Computed values

Within PBEsol, CdZnO2 (P3m1, #156) (under biaxial strain of -2.25% in the (0001) plane, other dimensions fixed) (remark: without LO-TO splitting) is found to have an ω_max(Γ) of 576 cm-1. Within PBEsol, In2Ga3AlP6 (Cm, #8) (+3% uniaxial strain parallel to [010]) is found to have a lattice constant a of 14.59 Å, a unit-cell edge length b of 4.052 Å, a lattice parameter c of 9.352 Å, a density of 4.074 g/cm3, a mean NN distance of 2.391 Å and a min. In–1NN distance of 2.523 Å. PrNi2B2C (I4/mmm, #139) (under biaxial strain of -1.2% in the (110) plane) was studied in PBEsol, where its lattice constant a equals 3.591 Å, its lattice parameter c equals 9.946 Å, its density equals 7.560 g/cm3, its mean NN distance equals 1.848 Å, its min. B–1NN distance equals 1.490 Å and its first-shell B bond distance (max.) equals 1.490 Å. In the lab, unstrained PrNi2B2C (tetragonal body-centred borocarbide, I4/mmm) shows a = 3.7, c = 9.989 Å (single crystal, single-crystal X-ray diffraction). Within PBE, VWN2Se2 (P4/mmm, #123) (under biaxial strain of +1.5% in the (001) plane) (remark: doubtful: the average over energy may be far from the value at the Fermi level itself, and can even change the other way) is found to have an average DOS within approximately ±0.2 eV of the Fermi level of 0.593 states/eV per atom and a spin polarization ratio near the Fermi energy of 18.34 %. Within PET-OMAD-S (machine-learned potential), MgGaTe2I (P2/m) is found to have a frequency of the lowest Γ-point optical mode (negative values denote imaginary frequencies) of 34.62 cm-1. Within PBEsol, VTiSi4 (F222, #22) is found to have an enthalpy of formation of -0.6 eV/atom. Within PBE+D3(BJ), Bi3Te2O (P-3m1, #164) is found to have an average DOS within approximately ±0.4 eV of the Fermi level of 0.326 states/eV per atom. InAlNSb (R3m, #160) (-2.25% uniaxial strain parallel to [1-100]) was studied in PET-MAD-S 1.6 (machine-learned potential), where its volume per atom equals 21 Å³/atom. HfZrO4 (P-4m2) (-1.5% biaxial strain in the (001) plane) was studied in LDA, where its ε⊥ (normal to the (001) plane) equals 0.708 %. CdZnSe2 (P3m1) was studied in r2SCAN+D3(BJ), where its volume per atom equals 25 Å³/atom. Within PBE, a 2D sheet of ZnHgBr4 is found to have an IP of 7.0 eV. W6AlSiC4 (P-6m2, #187) (+1% uniaxial strain parallel to [1-100]) was studied in r2SCAN, where its average DOS within approximately ±0.4 eV of the Fermi level equals 0.579 states/eV per atom.